First-principles data

DFT (r2SCAN) gives Nb3V3Sn2 (Pmm2) a volume per atom of 17.1 Å³/atom. r2SCAN+U+rVV10 gives CsMnCl3 (Pm-3m) a volume per atom of 26.4 Å³/atom. Experiment gives CsMnCl3 (R3m) a volume of 28.11 Å³/atom (diffraction). r2SCAN+rVV10 gives Cs₅SiP₃ (Pnma) a volume per atom of 35.8 Å³/atom. In the lab, Cs5SiP3 (Pnma) shows a volume of 36.51 Å³/atom (diffraction). r2SCAN+U+rVV10 predicts that Co2InBr8 (C2/m) has a volume per atom of 29.5 Å³/atom.